First-principles data

formula  symmetry  system  functional  remark  result  experiment
In2SbCl  Pmn2_1  uniaxial strain ∥ [010]: +2%  HSE06@PBE  -  computed Eg 0.5 eV  -
rutile (TiO2)  -  under biaxial strain of +3% in the (110) plane, other dimensions fixed  GW (G₀W₀@PBE)  -  computed direct gap Eg,dir 3.158 eV  unstrained TiO2 (rutile, P42/mnm): smallest direct gap = 3.2 eV
MoTe2  -  2D form  HSE06@PBE  -  computed Eg 1.6 eV  -
TaBiO4  Cmmm  -  AM05  -  computed direct gap Eg,dir 1.888 eV  TaBiO4 (P-1): band gap = 3.06 eV (powder, UV-vis diffuse reflectance)
SnSiO4  I4_1md  under biaxial strain of +1.2% in the (001) plane  r2SCAN+rVV10  -  me* 0.30 m₀  -
PbAl2ZrO6  P4/mmm  at 16 GPa  HSE06  -  computed direct gap Eg,dir 4.022 eV  -
CaMnF4  I4/mcm  -2.4% biaxial strain in the (001) plane  SevenNet-l3i5 (machine-learned potential)  -  strain-induced change in total energy 7.092 meV/atom; direction-averaged in-plane stress σip (positive for tension) -3.698 GPa  -
Ga2TeSe  P-6m2  -  PBEsol+D3(BJ)  doubtful: the gap is so narrow that the bands may be crossed or inverted  computed direct gap Eg,dir 0.118 eV  GaTe0.5Se0.5 (alloy, monoclinic, C2/m): band gap = 1.8 eV (nanostructure, photoluminescence)